Formula; Space group; System; Functional; Average volume per atom [Å³ per atom]; experiment
Ta3PdPt2; P4/mmm, no. 123; -; DFT (r2SCAN); 16; -
Sc5AgS8; F-43m; -1% biaxial strain in the (111) plane; hybrid DFT (HSE06); 22; -
Na2SrSe2; P-3m1; +2% biaxial strain in the (11-20) plane; hybrid DFT (HSE06); 29; -
CoCu6Al7; P2/m, no. 10; (001) biaxial strain, ε = -0.75%; PET-OMat-S (machine-learned potential); 13; -
L12 PtNi3; Pm-3m, no. 221; uniaxial strain ∥ [110]: +1.5%; DFT-PBEsol; 12; -
SnY4S7; P-3m1; -; DFT (LDA); 24; -
purple gold (AuAl2); -; (111) biaxial strain, ε = +2%; MACE-MPA-0 (machine-learned potential); 19; unstrained AuAl2 (Fm-3m): volume 18.00 Å³/atom (diffraction)
C3H5N3O8; Cmc21; -; vdW-DF3-opt2; 10; volume 10.48 Å³/atom (293 K, diffraction)
TaTiNbW4Cr; R-3m, no. 166; R-3m ordering, 100% unlike pairs; DFT (r2SCAN); 16; -
V3B2; P4/mbm, no. 127; (001) biaxial strain, ε = +0.8%; DFT (r2SCAN); 10; unstrained V3B2 (P4/mbm): volume 10.02 Å³/atom (diffraction)
Ni3AgSn3; Cm, no. 8; -; hybrid DFT (HSE06); 17; -
Cs2TeO4; I4/mmm, no. 139; -; DFT-PBEsol; 18; -